Calculated properties

AuInS2 (P63/mmc) | DFT-r2SCAN | Pugh ratio (K/G): 3.97 | longitudinal elastic wave velocity (vl): 3.74 km s⁻¹ | transverse elastic wave velocity vt: 1.63 km s⁻¹ | vm: 1.84 km s⁻¹ | Debye characteristic temperature: 190 K | minimum phonon thermal conductivity: 0.47 W/(m·K)
LaAgAl2Si (I4mm) | DFT-r2SCAN (remark: metallic, and in good metals electrons carry most of the heat) | Pugh ratio (K/G): 1.99 | longitudinal elastic wave velocity (vl): 5.21 km s⁻¹ | transverse elastic wave velocity vt: 2.86 km s⁻¹ | vm: 3.19 km s⁻¹ | Debye characteristic temperature: 349 K | minimum phonon thermal conductivity: 0.82 W/(m·K)
Cd(CH4N2S)2(SCN)2 (P-1) | r²SCAN+rVV10 | Pugh ratio (K/G): 2.23 | longitudinal elastic wave velocity (vl): 3.91 km s⁻¹ | transverse elastic wave velocity vt: 2.07 km s⁻¹ | vm: 2.31 km s⁻¹ | Debye characteristic temperature: 296 K | minimum phonon thermal conductivity: 0.83 W/(m·K)
orthorhombic Ca5Te3O14 (Cmce) | DFT-r2SCAN | Pugh ratio (K/G): 1.69 | longitudinal elastic wave velocity (vl): 6.98 km s⁻¹ | transverse elastic wave velocity vt: 4.02 km s⁻¹ | vm: 4.46 km s⁻¹ | Debye characteristic temperature: 566 K | minimum phonon thermal conductivity: 1.5 W/(m·K)
orthorhombic ordered Sr0.5Ca1.5Sn (Pmc21) | DFT-r2SCAN | Pugh ratio (K/G): 1.61 | longitudinal elastic wave velocity (vl): 4.05 km s⁻¹ | transverse elastic wave velocity vt: 2.36 km s⁻¹ | vm: 2.62 km s⁻¹ | Debye characteristic temperature: 241 K | minimum phonon thermal conductivity: 0.47 W/(m·K)
FeSn (C2/m) | DFT-r2SCAN (remark: metallic, and in good metals electrons carry most of the heat) | Pugh ratio (K/G): 1.76 | longitudinal elastic wave velocity (vl): 4.32 km s⁻¹ | transverse elastic wave velocity vt: 2.46 km s⁻¹ | vm: 2.73 km s⁻¹ | Debye characteristic temperature: 311 K | minimum phonon thermal conductivity: 0.75 W/(m·K); vs experimental value: FeSn (P6/mmm): Debye temperature = 311 K (calorimetric, low-temperature heat capacity)
forsterite (magnesium orthosilicate) | DFT-r2SCAN | Pugh ratio (K/G): 1.57 | longitudinal elastic wave velocity (vl): 8.68 km s⁻¹ | transverse elastic wave velocity vt: 5.09 km s⁻¹ | vm: 5.65 km s⁻¹ | Debye characteristic temperature: 772 K | minimum phonon thermal conductivity: 2.2 W/(m·K); vs experimental value: longitudinal speed of sound = 8.569 km/s (olivine, single crystal, 298 K, Hill average from single-crystal elastic constants, ultrasonic pulse), transverse speed of sound = 5.015 km/s (olivine, single crystal, 298 K, Hill average from single-crystal elastic constants, ultrasonic pulse), mean speed of sound = 5.553 km/s (measured elastic constants), Debye temperature = 766 K (forsterite, from elastic constants, low-temperature limit)
monoclinic Ag2Mn3S6 (C2/m) | DFT-r2SCAN (remark: metallic, and in good metals electrons carry most of the heat) | Pugh ratio (K/G): 2.62 | longitudinal elastic wave velocity (vl): 3.99 km s⁻¹ | transverse elastic wave velocity vt: 2.01 km s⁻¹ | vm: 2.25 km s⁻¹ | Debye characteristic temperature: 252 K | minimum phonon thermal conductivity: 0.63 W/(m·K)
tetragonal Zr3Ga2 (P4/mbm) | DFT-r2SCAN (remark: metallic, and in good metals electrons carry most of the heat) | Pugh ratio (K/G): 1.63 | longitudinal elastic wave velocity (vl): 5.55 km s⁻¹ | transverse elastic wave velocity vt: 3.22 km s⁻¹ | vm: 3.58 km s⁻¹ | Debye characteristic temperature: 392 K | minimum phonon thermal conductivity: 0.91 W/(m·K)
orthorhombic Y2Al (Pnma) | DFT-r2SCAN (remark: metallic, and in good metals electrons carry most of the heat) | Pugh ratio (K/G): 1.84 | longitudinal elastic wave velocity (vl): 4.80 km s⁻¹ | transverse elastic wave velocity vt: 2.69 km s⁻¹ | vm: 3.00 km s⁻¹ | Debye characteristic temperature: 298 K | minimum phonon thermal conductivity: 0.63 W/(m·K)
monoclinic Er3NiSi3 (C2/m) | DFT-r2SCAN (remark: metallic, and in good metals electrons carry most of the heat) | Pugh ratio (K/G): 1.48 | longitudinal elastic wave velocity (vl): 5.02 km s⁻¹ | transverse elastic wave velocity vt: 2.99 km s⁻¹ | vm: 3.31 km s⁻¹ | Debye characteristic temperature: 370 K | minimum phonon thermal conductivity: 0.86 W/(m·K)
LaMnTeO6 (C2/c) | r²SCAN+U | Pugh ratio (K/G): 2.52 | longitudinal elastic wave velocity (vl): 6.05 km s⁻¹ | transverse elastic wave velocity vt: 3.08 km s⁻¹ | vm: 3.45 km s⁻¹ | Debye characteristic temperature: 431 K | minimum phonon thermal conductivity: 1.2 W/(m·K)
TiPd2Pt9 (P4/mmm) | DFT-r2SCAN (remark: metallic, and in good metals electrons carry most of the heat) | Pugh ratio (K/G): 3.15 | longitudinal elastic wave velocity (vl): 4.40 km s⁻¹ | transverse elastic wave velocity vt: 2.07 km s⁻¹ | vm: 2.33 km s⁻¹ | Debye characteristic temperature: 281 K | minimum phonon thermal conductivity: 0.78 W/(m·K)
Sr2CoRhO5 (Cmc21) | r²SCAN+U | Pugh ratio (K/G): 1.78 | longitudinal elastic wave velocity (vl): 4.92 km s⁻¹ | transverse elastic wave velocity vt: 2.79 km s⁻¹ | vm: 3.10 km s⁻¹ | Debye characteristic temperature: 394 K | minimum phonon thermal conductivity: 1.1 W/(m·K)
Li2Ni3(P2O7)2 (P21/c) | r²SCAN+U | Pugh ratio (K/G): 1.73 | longitudinal elastic wave velocity (vl): 6.65 km s⁻¹ | transverse elastic wave velocity vt: 3.80 km s⁻¹ | vm: 4.22 km s⁻¹ | Debye characteristic temperature: 571 K | minimum phonon thermal conductivity: 1.6 W/(m·K)
orthorhombic germanium diarsenide (GeAs2) (Pbam) | r²SCAN+rVV10 | Pugh ratio (K/G): 1.52 | longitudinal elastic wave velocity (vl): 3.17 km s⁻¹ | transverse elastic wave velocity vt: 1.87 km s⁻¹ | vm: 2.08 km s⁻¹ | Debye characteristic temperature: 214 K | minimum phonon thermal conductivity: 0.46 W/(m·K)
CdC7H2O6·3H2O (P1) | DFT-r2SCAN | Pugh ratio (K/G): 2.15 | longitudinal elastic wave velocity (vl): 4.45 km s⁻¹ | transverse elastic wave velocity vt: 2.38 km s⁻¹ | vm: 2.66 km s⁻¹ | Debye characteristic temperature: 373 K | minimum phonon thermal conductivity: 1.1 W/(m·K)
trigonal SrRuIrO6 (P312) | DFT-r2SCAN | Pugh ratio (K/G): 2.53 | longitudinal elastic wave velocity (vl): 4.96 km s⁻¹ | transverse elastic wave velocity vt: 2.52 km s⁻¹ | vm: 2.83 km s⁻¹ | Debye characteristic temperature: 350 K | minimum phonon thermal conductivity: 0.96 W/(m·K)
tetragonal Ti3VCo4 (P4/mmm) | DFT-r2SCAN (remark: metallic, and in good metals electrons carry most of the heat) | Pugh ratio (K/G): 1.88 | longitudinal elastic wave velocity (vl): 6.55 km s⁻¹ | transverse elastic wave velocity vt: 3.65 km s⁻¹ | vm: 4.07 km s⁻¹ | Debye characteristic temperature: 515 K | minimum phonon thermal conductivity: 1.4 W/(m·K)
tetragonal YMg8Zn4 (I4/mmm) | DFT-r2SCAN (remark: metallic, and in good metals electrons carry most of the heat) | Pugh ratio (K/G): 1.30 | longitudinal elastic wave velocity (vl): 5.55 km s⁻¹ | transverse elastic wave velocity vt: 3.42 km s⁻¹ | vm: 3.78 km s⁻¹ | Debye characteristic temperature: 416 K | minimum phonon thermal conductivity: 0.95 W/(m·K)
tetragonal ordered Ni3Sn0.75Si0.25 (P4/mmm) | DFT-r2SCAN (remark: metallic, and in good metals electrons carry most of the heat) | Pugh ratio (K/G): 2.13 | longitudinal elastic wave velocity (vl): 5.83 km s⁻¹ | transverse elastic wave velocity vt: 3.14 km s⁻¹ | vm: 3.50 km s⁻¹ | Debye characteristic temperature: 455 K | minimum phonon thermal conductivity: 1.3 W/(m·K)
triclinic Ag8AlSn2 (P-1) | DFT-r2SCAN (remark: metallic, and in good metals electrons carry most of the heat) | Pugh ratio (K/G): 4.26 | longitudinal elastic wave velocity (vl): 3.56 km s⁻¹ | transverse elastic wave velocity vt: 1.51 km s⁻¹ | vm: 1.70 km s⁻¹ | Debye characteristic temperature: 193 K | minimum phonon thermal conductivity: 0.53 W/(m·K)
monoclinic Ta3Te4Se2 (C2/m) | r²SCAN+rVV10 (remark: metallic, and in good metals electrons carry most of the heat) | Pugh ratio (K/G): 1.48 | longitudinal elastic wave velocity (vl): 2.85 km s⁻¹ | transverse elastic wave velocity vt: 1.70 km s⁻¹ | vm: 1.88 km s⁻¹ | Debye characteristic temperature: 191 K | minimum phonon thermal conductivity: 0.40 W/(m·K)
orthorhombic Fe3NiIr2 (Cmmm) | DFT-r2SCAN (remark: metallic, and in good metals electrons carry most of the heat) | Pugh ratio (K/G): 2.09 | longitudinal elastic wave velocity (vl): 5.28 km s⁻¹ | transverse elastic wave velocity vt: 2.85 km s⁻¹ | vm: 3.18 km s⁻¹ | Debye characteristic temperature: 407 K | minimum phonon thermal conductivity: 1.1 W/(m·K)